GGA-PBEsol predicts that CaMgHf2P4 [P4/mmm] has a calculated bandgap of 0.00 eV.
PET-OMat-S (machine-learned potential) gives V2SnGe [Pmmm] a lowest zone-centre optic mode frequency (negative when imaginary) of -107.1 cm^-1.
PET-OMat-S (machine-learned potential) gives K3VBi2O9 [P4/mmm] an isotropic shear modulus μ (Hill approximation) of 67.88 GPa, a polycrystalline Young's modulus (Hill) of 155.5 GPa, a C11 of 215.8 GPa, a C12 of 38.09 GPa, a C13 of 1.72 GPa and a C33 of 158.1 GPa.
GGA-PBEsol gives α-cristobalite SiO2 [P41212] (at 8 GPa) (remark: without LO-TO splitting) a highest optical phonon frequency at Γ of 1128 cm^-1. In experiments on SiO2 (P41212) at ambient pressure, the highest zone-centre phonon is 1196 cm⁻¹ (powder, infrared spectroscopy).
GGA-PBEsol predicts that CdTe [P6_3/mmc] (under 1 GPa pressure) has a lattice parameter a of 4.217 Å, a lattice parameter c of 7.003 Å, a ρ of 7.389 g/cm3, a mean NN distance of 2.999 Å and an average Cd-site bond length (8 nearest neighbors) of 3.125 Å. In experiments on CdTe (F-43m) at ambient pressure, the density is 5.85 g/cm³ (300 K).
PET-OMat-S (machine-learned potential) predicts that Hf2TiSiO8 [I-4m2] (uniaxial ε_[110] = +2.4%, ε_⊥ = 0) has an energy relative to the unstrained structure of 5.522 meV per atom and a uniaxial normal stress (compression negative) of 6.170 GPa.
PBE+D3(BJ) predicts that ordered Zr0.5Ti0.5Br1.5Cl1.5 [P31m] (+0.5% biaxial strain parallel to (0001)) has a DOS within ~0.2 eV of E_F of 0.538 states/eV per atom, a spin polarization ratio near the Fermi energy of 80.27 %, a largest atomic spin magnetic moment of 0.323 μ_B, an energy relative to the unstrained structure of 0.013 meV per atom and an average in-plane stress (tensile positive) of 0.110 GPa.
PET-MAD-S 1.6 (machine-learned potential) gives ordered Ga0.75Al0.25N [P3m1] (+1% biaxial strain parallel to (0001)) (remark: without LO-TO splitting) a highest optical phonon frequency at Γ of 760 cm^-1.
SevenNet-l3i5 (machine-learned potential) gives PtCoNi6 [R-3m] a C11 of 325.0 GPa, a C12 of 147.1 GPa, a C13 of 114.8 GPa, a C33 of 356.6 GPa and a C44 of 23.69 GPa.
TPSS gives Ta4WN5 [P-6m2] a DOS within ~0.2 eV of E_F of 0.248 states/eV per atom.
r²SCAN gives ordered Al2Hf0.5Ti0.5O5 [Amm2] (-1.2% biaxial strain parallel to (001)) (remark: doubtful) an electron effective mass m* of 4.32 m0.
GGA-PBE gives Sr2HfSnO6 [Fm-3m] a mean NN distance of 2.230 Å.
LDA (VWN) gives CoCu [P-6m2] a net magnetic moment μ of 0.75 μ_B/atom.
LDA predicts that Ge2BiGaSe5 [P3m1] has a lowest zone-centre optic mode frequency (negative when imaginary) of -39.38 cm^-1.
PBE+D3(BJ) predicts that ordered PtS0.5Se1.5 [P2_1/m] (uniaxial strain ∥ [001]: -1.5%) has a calculated bandgap of 0.00 eV.
r²SCAN predicts that ordered Hf0.25Zr0.75Se2 [P-4m2] (under 2 GPa pressure) has an atomic volume of 23.5 Å3/atom.
GFN1-xTB (tight binding) gives zinc-blende SiGe [F-43m] an isotropic shear modulus μ (Hill approximation) of 39.32 GPa, a polycrystalline Young's modulus (Hill) of 100.7 GPa and a structural energy difference relative to the Pmc21 form of 15.67 meV per atom.
PBE+D3(BJ) gives VSn2S6 [P-3m1] an atomic volume of 20.6 Å3/atom.
GGA-PBEsol gives CaSb2O6 [P-31m] (on the lattice of PbSb2O6) a calculated minimum direct band gap of 2.897 eV.
GGA-PBEsol gives PdNiSi2 [Pmn2_1] (uniaxial strain ∥ [010]: -1.2%) a DOS within ~0.2 eV of E_F of 0.246 states/eV per atom, an energy relative to the unstrained structure of 1.204 meV per atom and a uniaxial normal stress (compression negative) of -2.424 GPa.
B3LYP predicts that Cd2AsI [P3m1] has a calculated minimum direct band gap of 0.857 eV.
GGA-PBE predicts that ordered Ba0.5Ca0.5CdO2 [P4/mmm] has an E_form of -1.68 eV/atom.
GFN1-xTB (tight binding) predicts that Mo4SSe7 [Pm] (-1.5% biaxial strain in the (001) plane) (remark: doubtful: it relaxed to a cell whose proportions differ from the given one's by over 8%) has an electron effective mass m* of 1.03 m0.
PBE+D3(BJ) predicts that HfZrS4 [P2/m] (+2% biaxial strain in the (100) plane) (remark: doubtful) has a static dielectric constant of 34.8.